First-principles data

monoclinic PbGe$_{2}$Si$_{5}$ in Cm by PET-MAD-S 1.6 (machine-learned potential) → lowest optical phonon at the zone centre (negative if imaginary) 56.16 cm⁻¹
monoclinic Mg$_{4}$ZnCdS$_{6}$ in C2/m, at 20 GPa by HSE06 → computed band gap 2.87 eV
triclinic CsYIn$_{2}$I$_{4}$Br$_{2}$ in P1, +2% uniaxial strain along [001] by r2SCAN (remark: doubtful: this method may have relaxed the cell to another structure than the given one) → mean electronic relative permittivity 3.848
PdSe in P42/mmc, at 1.5 GPa by vdW-DF3-opt1 → volume 21.3 Å³/atom; vs experimental value: PdSe (P42/mbc) at ambient pressure: volume 19.50 Å³/atom (153 K, diffraction)